Computed values

Au2Ag3(0 0 1) (C2/m, no. 12), 13.6 Å film; HSE; calculated band-gap energy 0.0 eV
Sc4Si3GeO14 (R-3m, no. 166); HSE; calculated band-gap energy 5.5 eV
SnSSe (C2/c, no. 15); HSE06+D3; calculated band-gap energy 1.9 eV [observed: SnSSe (alloy, P-3m1): band gap = 1.59 eV (nanostructure, diffuse reflectance)]
NiAs-type barium oxide; HSE; calculated band-gap energy 3.8 eV [observed: BaO (rocksalt, Fm-3m): band gap = 4.0 eV]
Cs3TaO4(1 0 0) (I-42m, no. 121), 15.3 Å film; r²SCAN; calculated band-gap energy 3.2 eV
MgScNi (Cmcm), (001) surface, 5.7 Å film; HSEsol; calculated band-gap energy 0.0 eV
SrS3 (Aea2), (100) surface, 6.7 Å film; HISS; calculated band-gap energy 2.7 eV
In3Al2As3Sb2 (Imm2, no. 44); r2SCAN+D3(BJ)-ATM; calculated band-gap energy 0.7 eV
Y5N(11-20) (R-3m, no. 166), 5.2 Å film; r²SCAN; calculated band-gap energy 0.0 eV
Li2CN2 (lithium cyanamide) (I4/mmm, no. 139); PBE0@PBE; calculated band-gap energy 5.6 eV
PbS2 (Pa-3); HSE; calculated band-gap energy 1.5 eV
HfTiAsP (P-3m1), (11-20) surface, 9.0 Å film; HSE; calculated band-gap energy 0.0 eV
GaP (gallium phosphide) (P4_2/mnm, no. 136), (1 0 0) surface, 13.3 Å film; HSE; calculated band-gap energy 2.2 eV [observed: bulk GaP (F-43m): band gap = 2.35 eV (an indirect gap, at 1.3 K)]
AgAlS2O8 (C2/m, no. 12); CAM-B3LYP; calculated band-gap energy 8.7 eV
K3VO4 (potassium orthovanadate) (I-42m, no. 121), (1 0 0) surface, 13.9 Å film; HISS; calculated band-gap energy 5.0 eV
Mo4Rh8Co3Ni (Cm, no. 8); HSE; calculated band-gap energy 0.0 eV